With PBEsol, we obtain for orthorhombic GeSiO₄ in No. 20 an a of 7.042 Å, a b-axis length of 7.046 Å and a lattice parameter c of 6.997 Å.

As measured, HAlO2 (Cmc21) has a = 2.876, b = 12.24, c = 3.709 Å (diffraction, on the paper's own axes). With PBE+D3(BJ), we obtain for gamma-HAlO₂ in No. 36 (under +0.8% of biaxial strain in the (010) plane) an a of 2.898 Å, a b-axis length of 11.92 Å and a lattice parameter c of 3.750 Å.

With PBE+D3(BJ), we obtain for Al(Mo) (next to 6 S) in hexagonal MoSSe in No. 187 (1 in 8) an a of 3.251 Å, a lattice parameter c of 12.19 Å, a mean dopant–neighbour distance over the 6 closest atoms of 2.417 Å and an atomic volume change ΔΩ/Ω0 of 0.841 %.

Calculations on Ag(Mg) in monoclinic MgSbF₅ in No. 14 (1 in 4) with PBE yield an a of 5.683 Å, a b-axis length of 10.25 Å, a lattice parameter c of 8.371 Å, a mean dopant–neighbour distance over the 6 closest atoms of 2.281 Å and an atomic volume change ΔΩ/Ω0 of 3.944 %.